{"compound": "orthorhombic Sn₂PF", "space_group": "Pmn2₁, no. 31", "method": "optB88-vdW", "mean electron effective mass [electron masses]": 0.25}
{"compound": "zinc-blende AlAs", "space_group": "F-43m", "system": "-1.5% uniaxial strain along [111]", "method": "GGA-PBEsol", "remark": "without LO-TO splitting", "highest zone-center phonon frequency [cm⁻¹]": 359, "measured": "unstrained AlAs (zinc blende, F-43m): highest zone-centre phonon 363 cm⁻¹ (Raman)"}
{"compound": "Ba2ZrSnO6", "space_group": "Fm-3m", "method": "GGA-PBE", "computed band gap [eV]": 3.36, "measured": "BaZr0.5Sn0.5O3 (alloy, Pm-3m): band gap 4.2 eV (UV-vis diffuse reflectance at room temperature)"}
{"compound": "BaPbO2", "space_group": "Pma2", "system": "+2% uniaxial strain along [100]", "method": "rev-vdW-DF2", "volume [Å³ per atom]": 20.2}
{"compound": "rutile MgF2", "space_group": "P42/mnm", "system": "+1.6% biaxial strain in the (001) plane", "method": "WC", "computed smallest direct gap [eV]": 6.663, "measured": "unstrained MgF2 (P42/mnm): band gap 12.4 eV (reflectance)"}
{"compound": "trigonal VSTe", "space_group": "P3m1, no. 156", "system": "same cell size and shape as HfSTe", "method": "rVV10", "mean distance to the nearest neighbour [Å]": 2.594, "mean distance from the V site to its first shell of neighbours [Å]": 2.556}
{"compound": "SnSiO4", "space_group": "Cmmm", "system": "+6.75% shear strain between [001] and [010]", "method": "r2SCAN+D3(BJ)", "lowest optical phonon at the zone centre (negative if imaginary) [cm⁻¹]": 143.5, "mean electronic relative permittivity": 3.733, "long-wavelength refractive index (mean over directions)": 1.932}
{"compound": "tetragonal K₂PtH₄", "space_group": "I4/mmm, no. 139", "method": "GGA-PBE", "volume [Å³ per atom]": 18.8}
{"compound": "PtHgO2", "space_group": "P21/c", "method": "GGA-PBE", "remark": "doubtful: it includes the strain energy of another functional's geometry", "formation energy [eV per atom]": -0.29}
{"compound": "trigonal ordered Mg₀.₅Hg₀.₅Se₀.₇₅Te₀.₂₅", "space_group": "P3m1, no. 156", "method": "GGA-PBE", "lowest optical phonon at the zone centre (negative if imaginary) [cm⁻¹]": 19.32}
{"compound": "Si5C4Ge", "space_group": "R3m", "method": "r2SCAN+SOC", "remark": "doubtful: the cells may differ in a second way, such as a distortion that only some of them made, so their differences needn't come from the stated change", "density of states within about 0.2 eV of the Fermi level [states/eV per atom]": 0.155}
{"compound": "tetragonal PbCdTe₂", "space_group": "P4/mmm, no. 123", "method": "GGA-PBEsol", "energy relative to the R-3m order [meV/atom]": 30.40}